## Ga3PSb2 [Imm2], (010) surface, 6.3 Å film
PET-OMat-S (machine-learned potential) results
specific surface energy: 0.48 J m⁻²

## LiFe6Ge4 [No. 166]
DFT-LDA results
remark: doubtful: it includes the strain energy of another functional's geometry
formation energy: -0.21 eV/atom

## LaYO3 [No. 156], Zr replacing Y, 1 in 6
GGA-PBEsol results
unit-cell edge length a: 3.767 angstrom
c-axis lattice parameter: 5.933 angstrom
avg. dopant–NN distance (4 neighbors): 2.053 angstrom
volumetric strain based on volume per atom: -0.290 %

## CSi7 [No. 6]
GGA-PBE results
V/N: 17.5 Å3/atom

## Sn3PtSe7S [No. 8]
r²SCAN results
remark: doubtful: it includes the strain energy of another functional's geometry
energy of mixing ΔE_mix (reference states: Sn3PtS8 and Sn3PtSe8, both in space group R-3m): 4.179 meV per atom

## Ag2NiSn [P4/nmm]
GGA-PBEsol results
mean density of states in a window of roughly ±0.2 eV centred on E_F: 0.454 states/eV per atom
modulus of rigidity (Hill average): 30.98 GPa
E_VRH: 85.56 GPa
elastic modulus C11: 165.7 GPa
elastic modulus C12: 87.81 GPa
elastic modulus C13: 110.0 GPa

## TaSiC2 [No. 186]
PET-MAD-S 1.6 (machine-learned potential) results
formation energy: -0.11 eV/atom

## (11-20)-oriented Cr3Te2Se surface [No. 187], 3.8 Å film
GGA-PBE results
magnetic moment: 2.00 μB/atom

## Al3InAsSb3 [R3m], (11-20) surface, 8.7 Å film
MACE-MPA-0+D3(BJ) (machine-learned potential) results
specific surface energy: 0.85 J m⁻²

## zinc-blende CdSe [No. 216], Ag replacing Cd, 1 in 16
RPBE results
calculated E_LUMO − E_HOMO: 0.000 eV

## (0 0 1)-oriented NaSbO2 surface [No. 15], 10.9 Å film
TPSS results
remark: doubtful: it includes the strain energy of another functional's geometry
specific surface energy: 0.40 J m⁻²

## Mn3Fe [No. 221]
GGA-PBEsol results
density ρ: 8.968 g cm⁻³
avg. NN distance r_NN: 2.435 angstrom
unit-cell edge length a: 3.444 angstrom
Fe–neighbour distance averaged over the 12 closest atoms: 2.435 angstrom
Mn–neighbour distance averaged over the 12 closest atoms: 2.435 angstrom

## TiOBr, Pt replacing Ti in a sheet, 12.5% Pt
r²SCAN results
remark: doubtful
work function: 5.01 eV

## InGa3Al2P6 [C2]
GGA-PBEsol results
bulk modulus K: 82 GPa

## PbZrS2F2 [No. 99], atomically thin sheet, 3 layers
DFT-LDA results
remark: doubtful
work function: 7.11 eV

## LiBiSeTe [No. 31]
HSE06@PBE results
calculated lowest direct bandgap: 1.532 eV

## ScAu3 [P63/mmc], neutral Sc interstitial, 24-atom cell
GGA-PBE results
mean density of states in a window of roughly ±0.4 eV centred on E_F: 0.512 states/eV per atom

## 2H-MoTe2, atomically thin sheet, 4 layers
vdW-DF-cx results
EA: 3.93 eV
expt.: MoTe2 (P63/mmc): electron affinity 4.14 eV (film, 5.6 nm, UPS valence edge combined with the Tauc gap)

## Sn5S2Se3 [R-3m], (11-20) surface, 8.4 Å film
PW91 results
calculated lowest direct bandgap: 0.976 eV

## IrPtSi2 [P21/m], In substituting for Ir, 1 in 8
SevenNet-0 (machine-learned potential) results
energy of substitution: 1.89 eV

## HfTaCN [No. 160]
r²SCAN results
mean density of states in a window of roughly ±0.4 eV centred on E_F: 0.272 states/eV per atom

## SiGeO4 [No. 65], neutral antisite Si on the Ge sublattice, 24-atom cell, from the pure elements
GGA-PBE results
remark: doubtful
E_f: -2.94 eV

## (11-20)-oriented α-GeTe surface, 6.2 Å film
GGA-PBEsol results
calculated band gap: 0.40 eV
expt.: bulk GeTe (R3m): optical gap 0.8 eV (crystalline, approximate absorption edge, probably Burstein-shifted above the true gap)

## GeSnSiN4 [No. 8]
r²SCAN+rVV10 results
remark: doubtful: it includes the strain energy of another functional's geometry
formation energy: -0.33 eV/atom